Computed values

tetragonal GeHfO4 [I4_1/a]; HSE06 hybrid DFT; magnetization M 0.00 μB per atom
monoclinic Cl2NbS2 [C2/m]; r2SCAN meta-GGA; formation energy -1.24 eV atom⁻¹
SrZnSn2O6 [C2/m]; HSE06 hybrid DFT; calculated Eg 4.17 eV
tetragonal BaO2 [I4/mmm]; HSE06 hybrid DFT; V/N 16.6 Å³/atom [experiment: volume 16.33 Å³/atom (diffraction)]
CaRhZnH [P-6m2]; phonons alone in PBEsol, at 300 K; electron mean free path λ (300 K) 18.9 nm
hexagonal La7Pt3 [P6_3mc]; r2SCAN, from the Fermi surface; direction-averaged plasma frequency 1.74 eV
monoclinic NbOCl3·H2O [P2_1/c]; r2SCAN meta-GGA; magnetization M 0.00 μB per atom
monoclinic AgCu3Ga6O9 [P2_1/m], wavelength: 633, thickness: 10; r2SCAN, from the optical spectrum; intraband plasma frequency 3.41 eV
monoclinic Cd2O6TeZn [P2_1/c]; G0W0 with the Wannier-Mott model (from r2SCAN); lowest direct exciton energy (G0W0+BSE) 3.05 eV
tetragonal Br2Se2Zn3 [P-4m2]; r2SCAN+rVV10; theoretical density 4.87 g/cm^3; energy relative to the most stable decomposition products 4 meV/atom; cohesive energy per atom 2.82 eV atom⁻¹
tetragonal Li19Nb3Ru2Te6 [P4mm], wavelength: 633, thickness: 10; DFT (PBEsol); average C_abs/V of a small sphere in water (λ = 400–700 nm) 17.8 μm² per μm³; average C_abs/V of a small sphere in water (λ = 700–1350 nm) 15.8 μm² per μm³; imaginary part of the interband dielectric function averaged over 800–2500 nm 13.8
rhombohedral HgInRh3S2 [R-3m]; anisotropic Eliashberg theory in PBEsol; superconducting transition temperature from anisotropic Eliashberg theory 0.5 K
BaAl2Si2O8 [C2/c]; r2SCAN meta-GGA; formation energy -3.28 eV atom⁻¹ [experiment: BaAl2Si2O8 (phase not stated): formation enthalpy -4222.1 kJ/mol (298 K)]
tetragonal F4In2Mg [I4/mmm]; HSE06 hybrid DFT; calculated Eg 3.38 eV
hexagonal B6RhRu2Tc [P-6m2]; DFT-LDA; attenuation length at a wavelength of 30.4 nm from time-dependent DFT 20.7 nm; attenuation length at a wavelength of 58.4 nm from time-dependent DFT 5.3 nm; 30.4 nm reflectivity calculated with time-dependent DFT 1.06 %; 58.4 nm reflectivity calculated with time-dependent DFT 35.1 %
HfF4 [P42/m]; r2SCAN meta-GGA; formation energy -4.08 eV atom⁻¹ [experiment: HfF4 (monoclinic, C2/c): formation enthalpy -461.4 kcal/mol, or -4.002 eV/atom (298 K)]
orthorhombic Mo3Sn4Y2 [Immm]; r2SCAN meta-GGA (remark: the magnetic order is undecided); maximum on-site magnetic moment 0.47 Bohr magnetons; Js 0.05 T; magnitude of the spin polarisation of the Fermi-level density of states 16 %; min(E_non-FM) − EFM 0.0 meV per magnetic atom
monoclinic Cl3CsSn; r2SCAN+rVV10; magnetization M 0.00 μB per atom
tetragonal BiIO; a calculation of effective masses (r2SCAN on HSE06+D3's structure, without spin-orbit coupling); minimum eigenvalue of the hole effective-mass tensor 0.60 m0; mh* along the heaviest direction 4.32 m0; separation ΔE between the top valence band and the next lower band at the hole band edge 0.26 eV; minimum interband spacing to the next-higher band over near-edge electron states 0.67 eV; smallest separation ΔE_min to the next band for near-edge hole states 0.00 eV
rhombohedral I2Sn2Te [R-3m]; r2SCAN+rVV10; ε(0) 91.7
cubic PS3Y3 [I4_132]; r2SCAN meta-GGA; theoretical density 3.71 g/cm^3; cohesive energy per atom 5.76 eV atom⁻¹
tetragonal Au2BaGa2 [I4/mmm]; r2SCAN meta-GGA; theoretical density 9.61 g/cm^3; energy relative to the most stable decomposition products 11 meV/atom; cohesive energy per atom 3.53 eV atom⁻¹; DOS at EF 0.55 per eV per atom
trigonal CdLi2S2 [P-3m1]; r2SCAN meta-GGA; formation energy -1.19 eV atom⁻¹
tetragonal In2Te4Zn [I-42m]; the Wannier-Mott model (on r2SCAN's masses and permittivity); effective Bohr radius of the Mott-Wannier exciton 54.0 angstrom; Wannier-Mott exciton binding energy 0.016 eV